Computed values

We ran r²SCAN on SrMn2As2O8 [R-3] and found that its net magnetic moment μ is 0.00 μ_B/atom.
When ReFeB8 [C2/m] is calculated with GGA-PBE, the theoretical band gap is 0.00 eV.
As measured, Ge (Fd-3m) has a volume of 22.63 Å³/atom (diffraction). When R8 Ge is calculated with PET-OMat-S (machine-learned potential), the atomic volume is 21.7 Å3/atom.
We ran GGA-PBE on ClF2V [P4/mmm] and found that its net magnetic moment μ is 0.50 μ_B/atom.
We ran GGA-PBE on Al3GaIn2N6 [P31m] and found that its CBM effective mass is 0.17 mₑ.
When CoPtSi2 [Pmc2_1] is calculated with MACE-MPA-0 (machine-learned potential), the atomic volume is 13.4 Å3/atom.
We ran GGA-PBE on a freestanding sheet of Mo2S4Se2V and found that its DOS near EF (about ±0.2 eV) is 0.511 states/eV per atom.
When a freestanding sheet of Cl2NiO8 (+0.5% biaxial strain in its plane) is calculated with RPBE+U, the maximum local spin moment is 1.841 μB.
In experiments on BaO3Ti (P4mm), the electron mass is 6.5 m_e. We ran rev-vdW-DF2 on tetragonal BaO3Ti and found that its CBM effective mass is 0.62 mₑ.
We ran PW91 on a freestanding sheet of Bi2Sb4Te9 (+2% biaxial strain in its plane) and found that its hole effective mass mh* harmonically averaged over directions is 1.005 mₑ.
We ran GGA-PBEsol on In2GeSnO7 [Cm] and found that its theoretical minimum vertical band gap is 1.743 eV.
We ran PBEsol+D3(BJ) on ordered ZnCl1.5Br0.5 [P-6m2] and found that its atomic volume is 24.6 Å3/atom.